Simulation summary

When unstrained TiO2 (anatase, I41/amd) is measured, the band gap is 3.2 eV. According to hybrid DFT (HSE06), anatase TiO2 (I41/amd) (-3% biaxial strain in the (110) plane, other dimensions held) has a calculated band gap of 3.56 eV. According to GW (G0W0 from PBE), As1 Ga2 In1 P2 (P3m1) has a calculated band gap of 0.64 eV. In experiments on Ga2AlN3 (alloy, P63mc), the band gap is 4.09 eV (film, photoluminescence peak). According to MS2, Ga2AlN3 (Cm) (-4.5% biaxial strain in the (100) plane) has a calculated band gap of 2.68 eV. According to DFT (LDA), Na5 Rb1 S6 (Amm2) (+3% biaxial strain in the (010) plane) has a calculated band gap of 0.60 eV. According to optB88-vdW, S5 Se1 Sn6 (Amm2) has a calculated band gap of 0.40 eV. In experiments on Ge1 P2 Zn1 (chalcopyrite, I-42d), the band gap is 2.2 eV (298 K). According to DFT (PBE), Ge1 P2 Zn1 (Pna21) has a calculated band gap of 0.98 eV. At the DFT (LDA) level, Ca1 Hg1 O1 S1 (P63mc) shows a calculated band gap of 0.67 eV. At the r2SCAN+rVV10 level, O4 Si1 Sn1 (Cmmm) (+3% biaxial strain in the (010) plane, other dimensions held) shows a calculated band gap of 1.78 eV.